Compound, Space group, System, Theory, Calculated band gap [eV], experiment
HfWC, #156, "(11-20)-oriented surface, 7.7 Å thick", PW91, 0.0, -
Ag₂Se, #19, "(100)-oriented surface, 9.0 Å thick", rSCAN, 1.4, bulk Ag2Se (P212121): band gap 0.2 eV (polycrystal)
CaCl2-type CaBr₂, #58, -, HSE06@PBE, 6.0, -
NaLiSe₂, #156, -, GW (G0W0 from PBEsol), 1.1, -
AlInGa2Sb2As2, Pm, -, PBE+D3(BJ), 0.0, -
HgCd₂S₂Se, #156, "(11-20)-oriented surface, 4.2 Å thick", HSEsol, 2.6, -
HfGeO₄, #11, -, SCAN, 4.3, -
TiO₂, #62, -, HSE03, 4.2, TiO2 (phase not stated): band gap 3.0 eV (bulk)
chalcopyrite CuGaSe2, I-42d, "(110) surface, 8.0 Å film", HSEsol, 2.0, "bulk CuGaSe2 (chalcopyrite, I-42d): band gap 1.73 eV (low temperature)"
Al5AsSb4, Cm, -, AM05, 0.4, -
KO₃Cl, -, "(010) film, about 8 Å thick, with selenium in place of the outermost oxygen", LDA, 2.3, -
fluorite-type CoSi₂, -, "(110)-oriented surface, 7.5 Å thick", LDA, 0.0, -